## W2Pt4Ni3 (C2/m), under uniaxial strain of +1.2% in the [100] direction
r2SCAN results
volume: 13.7 Å³/atom

## PtLi7 (Fm-3m), +1% biaxial strain in the (001) plane
MS-B86bl results
volume: 15.7 Å³/atom

## InAlS3 (R3c), (0001) biaxial strain, ε = +2%
MACE-MPA-0 (machine-learned potential) results
volume: 20.3 Å³/atom

## PtCo3Al4 (P4/mmm)
PBEsol results
volume: 12.0 Å³/atom

## TaW3S5Te3 (P3m1)
rev-vdW-DF2 results
volume: 20.9 Å³/atom

## cubic perovskite KZnF3, (110) biaxial strain, ε = +2.4%
WC results
volume: 13.7 Å³/atom
experimental value: unstrained KZnF3 (Pm-3m): volume 13.29 Å³/atom (diffraction)

## SiO2 (C2/m)
PBEsol results
volume: 8.2 Å³/atom
experimental value: SiO2 (P3121): volume 12.58 Å³/atom (diffraction)

## Nb8Fe (I4/mmm)
r2SCAN results
volume: 17.1 Å³/atom

## SiTe2 (Pa-3)
PBEsol results
volume: 25.3 Å³/atom

## MoRh2Al3 (P4/mmm)
PBEsol results
volume: 13.7 Å³/atom

## TaRu2In (Fm-3m)
HSE06 results
volume: 15.7 Å³/atom

## NbW4 (I4/m)
vdW-DF-cx results
volume: 16.0 Å³/atom

## Fe (Fm-3m)
r²SCAN-L results
remark: doubtful: the cell isn't fully relaxed
volume: 10.5 Å³/atom
experimental value: volume 11.58 Å³/atom (diffraction)

## ordered InAs0.875Sb0.125 (R3)
PBEsol results
volume: 26.3 Å³/atom

## BaV3O8 (P21/m)
PBEsol results
volume: 13.2 Å³/atom

## HfCoGe (Pnma), (001) biaxial strain, ε = +1.2%
r2SCAN results
volume: 15.1 Å³/atom

## C8H12Cl4N4O2V2 (P-1)
rVV10 results
volume: 13.0 Å³/atom
experimental value: volume 13.76 Å³/atom (120 K, diffraction)

## UV2 (P6/mmm)
MACE-MPA-0 (machine-learned potential) results
remark: doubtful: it relaxed to a cell whose proportions differ from the given one's by over 8%
volume: 16.0 Å³/atom

## Hf3NbO8 (Cmmm), under uniaxial strain of -1% in the [001] direction
r2SCAN results
volume: 10.6 Å³/atom

## Mn7Si (Fm-3m)
PBEsol results
remark: doubtful
volume: 10.9 Å³/atom

## Sr6AgIn (I4/mmm), under uniaxial strain of +1.5% in the [110] direction
MACE-MPA-0 (machine-learned potential) results
volume: 43.9 Å³/atom

## HfTa4MoSi4 (P4/m)
PBEsol results
volume: 15.5 Å³/atom

## Sr4MgZnSb4 (Cm), (001) biaxial strain, ε = +1.5%
r2SCAN results
volume: 33.8 Å³/atom

## V2FeCo3 (C2)
PBEsol results
volume: 11.0 Å³/atom